Simulation summary

YPt2 (space group Fd-3m) / DFT (PBEsol) / V/N 18.3 Å3/atom; vs measured: volume 18.22 Å³/atom (diffraction)
Pt(111) with a lattice strain of −2% / VASP (RPBE) / center of the d band -2.07 eV / lowest ΔE for place exchange with the second layer 0.00 eV / OH adsorption energy relative to the scaling line 0.29 eV / ORR overpotential η_ORR 0.555 V
Pt overlayer on Pd(111) (−1% applied strain) / VASP (RPBE) / center of the d band -1.93 eV / lowest ΔE for place exchange with the second layer 0.02 eV / OH adsorption energy relative to the scaling line 0.31 eV / ORR overpotential η_ORR 0.550 V / hydrogen evolution overpotential 0.21 V
SiO2(1 nm)/HfO2(2.2 nm)/MoC heterostructure whose capping plane includes 2 Y and whose contact plane includes 2 Ta and 2 Ti atoms / VASP (PBE) / V_th 0.0893 V / log₁₀(J_gate) -6.45 A/cm² / effective WF 4.32 eV
spinel CdAl2S4 (space group Fd-3m), interstitial H / the study of a defect in HSE06 (on r2SCAN+rVV10's structures) / E_C − E_D (HSE06) 1.06 eV / HSE06 acceptor ionisation energy of the defect, measured from the top of the valence band 2.47 eV / deepest defect transition level measured from the nearer of the VBM and CBM (HSE06) 1.06 eV
monoclinic BiICl2 (space group C2/m, No. 12) / vdW-DF3-opt2 / net magnetic moment μ 0.00 μ_B/atom
NC–Si–CH2–Si(O)(O)–F surface dimer under −0.2% strain / DFT (PBE) / destabilization energy from strain and crowding 1.14 eV per dimer / E_ion 6.39 eV
rhombohedral intermetallic K2Li6Pd (space group R-3m, No. 166) / r2SCAN+rVV10 / calculated electronic band gap 0.00 eV
orthorhombic calcium lanthanum platinum germanide CaLa2PtGe2 (space group Pnma, No. 62) / r2SCAN meta-GGA / ΔH_f -0.99 eV atom⁻¹
tetragonal barium ruthenium phosphide BaRuP (space group P4/mmm, No. 123), NSP calculation / r2SCAN+rVV10 / V/N 26.7 Å3/atom
tetragonal intermetallic Hf2Re (space group I4/mmm, No. 139), (001) face / DFT (PBE) / work function 3.60 eV
CAN-type AlPO4 at 350 K and 2.5 bar, 10% SF6 in N2, emptied to 0.02 bar / VASP (PBE-D3) / desorption percentage 21.0 %
HF/trifluoroacetic acid at 200 °C and 10000 Pa / our DFT code (PBE-D3) (remark: the pressure is the additive's, beside 1,000 Pa of HF) / helper TS energy on nitride -0.64 eV / relative contribution of the additive-assisted pathway to the total nitride etch rate 0.99 / log10 of the nitride etching rate in nm min⁻¹ 1.26 / base-10 logarithm of the selectivity for nitride 5.62
CsZr2Sn2Te2 (space group I4/mmm) / r2SCAN meta-GGA / net magnetic moment μ 0.00 μ_B/atom
monoclinic Ba3PbNd8Pd4O20 (space group Pc, No. 7) / r2SCAN meta-GGA / ΔH_f -2.76 eV atom⁻¹
cubic TaICl (space group F-43m, No. 216) / HSE06+D3 / V/N 23.1 Å3/atom
α-UO3 (space group P-3m1, No. 164) / r2SCAN+rVV10 / V/N 12.7 Å3/atom; vs measured: UO3 (Pm-3m): volume 18.06 Å³/atom (diffraction)
Tl4Al2O5 (space group C2) / HSE06 hybrid DFT / ΔH_f -1.67 eV atom⁻¹
ZB-AlGaN2 of thickness 7 µm with 1 × 10¹⁶ dopants per cm³ / PBE bands corrected to HSE06 with PBE electron-phonon scattering, in energy-diffusion and device equations / voltage at breakdown 1610 V
tetragonal zirconium niobium telluride Zr4NbTe4 (space group I4/m, No. 87) / r2SCAN meta-GGA / density ρ 7.18 g cm⁻³ / ΔE vs. competing phases -2 meV/atom / E_coh 5.18 eV atom⁻¹ / electronic density of states at the Fermi level N(E_F) 0.46 per eV per atom
trigonal intermetallic Ba2Sc2Cu7 (space group P-3m1, No. 164) / r2SCAN meta-GGA / V/N 25.0 Å3/atom
AlAcO3 (space group Pm-3m) / r2SCAN meta-GGA / ΔH_f -3.60 eV atom⁻¹
F on Si(111) at +1% strain / DFT (PBEsol) / ΔE_graft -0.801 eV per site
PbThV2O8 (space group I-4) / r2SCAN meta-GGA / density ρ 6.94 g cm⁻³ / E_coh 6.22 eV atom⁻¹